{"compound": "Ge9Si", "space_group": "I-4m2", "method": "r2SCAN meta-GGA", "hole conductivity effective mass (directional harmonic mean) [m_e]": 0.077}
{"compound": "ZrTe2", "system": "sheet, +0.75% biaxial strain in its plane", "method": "DFT (PBEsol)", "minimum optical phonon frequency ω_min at the Γ point (imaginary modes negative) [cm^-1]": 97.22}
{"compound": "Sn4C3Ge", "space_group": "Amm2", "method": "DFT (PBEsol)", "ΔE_f [eV atom⁻¹]": 0.79}
{"compound": "TlCl", "space_group": "Fm-3m", "experiment": "TlCl (Pm-3m): shear modulus 9.3 GPa, Young's modulus 25 GPa", "method": "PET-MAD-S 1.6 (machine-learned potential)", "isotropic shear modulus μ (Hill approximation) [GPa]": 5.72, "aggregate Young's modulus Y (VRH) [GPa]": 15.72, "elastic stiffness constant C11 [GPa]": 45.28, "elastic stiffness constant C12 [GPa]": 8.58, "elastic stiffness constant C44 [GPa]": 1.90}
{"compound": "Hg2PH", "space_group": "R3m", "method": "PET-MAD-S 1.6 (machine-learned potential)", "ΔE_f [eV atom⁻¹]": 0.49}
{"compound": "O3-ScNaO2", "method": "GW (G0W0@PBEsol)", "calculated direct gap E_g,dir [eV]": 6.963}
{"compound": "NbPbCaLiO6", "space_group": "F-43m", "method": "MACE-MPA-0 (machine-learned potential)", "ΔE_f [eV atom⁻¹]": -2.06}
{"compound": "CsCl-type AlFe", "system": "-1% isotropic strain within the (110) plane", "experiment": "unstrained AlFe (Pm-3m): volume 12.32 Å³/atom (diffraction)", "method": "DFT (PBEsol)", "atomic volume [Å³/atom]": 11.3}
{"compound": "SrGeO3", "space_group": "R32", "method": "rigid-ion Morse (force field)", "remark": "without LO-TO splitting", "highest phonon wavenumber at q = 0 (without LO–TO splitting) [cm^-1]": 886}
{"compound": "Hf2AlKO6", "space_group": "P4/mmm", "method": "HSE06 hybrid DFT", "calculated direct gap E_g,dir [eV]": 1.747}
{"compound": "corundum-type Ta2Mg4O9", "system": "(11-20)-plane biaxial strain: +2.4%, cell clamped out of plane", "method": "r2SCAN meta-GGA", "mean nearest-neighbour distance [Å]": 1.982, "min. Ta–1NN distance [Å]": 1.910, "longest Ta bond length in the first coordination shell [Å]": 2.150}
{"compound": "PtCoGe", "space_group": "F-43m", "method": "r2SCAN+rVV10", "remark": "doubtful: it includes the strain energy of another functional's geometry", "ΔE_f [eV atom⁻¹]": -0.13}
{"compound": "YAlO3", "space_group": "Imma", "method": "DFT (PBE)", "calculated direct gap E_g,dir [eV]": 4.392}
{"compound": "Ni4GeSi", "space_group": "P-6m2", "system": "at 2.5 GPa", "method": "DFT (PBEsol)", "DOS within ~0.2 eV of E_F [states/eV per atom]": 0.572}
{"compound": "BaNa2NBr", "space_group": "P4/mmm", "system": "+1% isotropic strain within the (110) plane", "method": "PBE+D3(BJ)", "DOS within ~0.2 eV of E_F [states/eV per atom]": 0.305}
{"compound": "InAlSe2", "space_group": "Cm", "system": "+1% uniaxial strain along [100]", "method": "GLLB-SC", "remark": "doubtful", "average electron effective mass [m_e]": 0.31}
{"compound": "Ir3Pa", "space_group": "Pm-3m", "system": "(001)-plane biaxial strain: +2.4%, cell clamped out of plane", "method": "DFT (PBEsol)", "DOS within ~0.2 eV of E_F [states/eV per atom]": 0.504, "average v_F [10⁵ m/s]": 5.931, "strain energy [meV per atom]": 35.77, "average in-plane stress (σ_xx + σ_yy)/2 (tensile > 0) [GPa]": 13.66}
{"compound": "AlIn2As3", "space_group": "Cc", "system": "-2% isotropic strain within the (010) plane", "method": "DFT (PBEsol)", "a [Å]": 7.132, "cell parameter along the b axis [Å]": 12.81, "unit-cell parameter c [Å]": 7.132, "ρ [g/cm^3]": 5.203, "mean nearest-neighbour distance [Å]": 2.492, "min. As–1NN distance [Å]": 2.432}
{"compound": "corundum-type Ga2O3", "system": "uniaxially strained by -1% along [0001]", "experiment": "Ga2O3 (alpha (corundum, rhombohedral), R-3c): electron mass 0.297 m_e (film, in the basal plane, infrared ellipsometry)", "method": "GLLB-SC", "average electron effective mass [m_e]": 0.27}
{"compound": "MgHg4Se2Te3", "space_group": "I-4m2", "method": "PET-MAD-S 1.6 (machine-learned potential)", "elastic stiffness constant C44 [GPa]": 20.00, "Poisson's ratio (Voigt–Reuss–Hill average)": 0.358, "longitudinal sound velocity v_l (polycrystalline) [km s⁻¹]": 2.901, "S-wave velocity of the polycrystalline material [km s⁻¹]": 1.364, "Debye temperature from elastic constants [K]": 143.4}
{"compound": "SiGe", "space_group": "Pmma", "system": "+1% biaxial strain in the (010) plane", "method": "DFT (PBEsol)", "a [Å]": 3.966, "cell parameter along the b axis [Å]": 3.916, "unit-cell parameter c [Å]": 5.609, "ρ [g/cm^3]": 3.840, "mean nearest-neighbour distance [Å]": 2.401, "min. Si–1NN distance [Å]": 2.388}
{"compound": "NbTe2", "system": "2D sheet", "method": "SevenNet-l3i5 (machine-learned potential)", "ΔE_f [eV atom⁻¹]": -0.46}
{"compound": "WHfO4", "space_group": "P4/mmm", "method": "PET-OMat-S (machine-learned potential)", "minimum optical phonon frequency ω_min at the Γ point (imaginary modes negative) [cm^-1]": 123.4}
{"compound": "CoMnSr2O6", "space_group": "P4/mmm", "method": "PET-OMat-S (machine-learned potential)", "atomic volume [Å³/atom]": 11.6}
{"compound": "Ni2PtPd", "space_group": "C2/m", "system": "-3% biaxial strain in the (001) plane, other dimensions held", "method": "DFT (PBEsol)", "magnetization M [μB per atom]": 0.49}
{"compound": "AgTlSe", "space_group": "P4/mmm", "system": "at 15 GPa", "method": "PBEsol+D3(BJ)", "DOS within ~0.2 eV of E_F [states/eV per atom]": 0.381}
{"compound": "ilmenite-type NaNbO3", "space_group": "R-3", "system": "+2% uniaxial strain along [11-20]", "method": "DFT (PBE)", "strain energy [meV per atom]": 2.296, "uniaxial stress (tension positive) [GPa]": 2.776}
{"compound": "NbCuO3", "space_group": "R-3c", "system": "uniaxially strained by -2% along [11-20]", "method": "DFT (PBE)", "a [Å]": 5.235, "unit-cell parameter c [Å]": 14.45, "ρ [g/cm^3]": 6.042, "mean nearest-neighbour distance [Å]": 1.990, "min. O–1NN distance [Å]": 1.980, "longest O bond length in the first coordination shell [Å]": 2.023}
{"compound": "FeNdSi", "space_group": "P4/nmm", "system": "(001)-plane biaxial strain: -4.5%, cell clamped out of plane", "experiment": "unstrained FeNdSi (PbFCl type, P4/nmm): saturation moment per atom 0.467 μB", "method": "WC", "remark": "doubtful", "magnetization M [μB per atom]": 1.06}
{"compound": "TiZrN2", "space_group": "P-6m2", "method": "PW91", "DOS within ~0.2 eV of E_F [states/eV per atom]": 0.289, "average v_F [10⁵ m/s]": 4.069}
{"compound": "In2AlScO6", "space_group": "R3", "system": "+1.2% isotropic strain within the (10-10) plane", "method": "B3LYP", "calculated band gap [eV]": 4.47}
{"compound": "α-GaN", "experiment": "Debye temperature 600 K (298 K)", "method": "r2SCAN meta-GGA", "Debye temperature from elastic constants [K]": 636.1}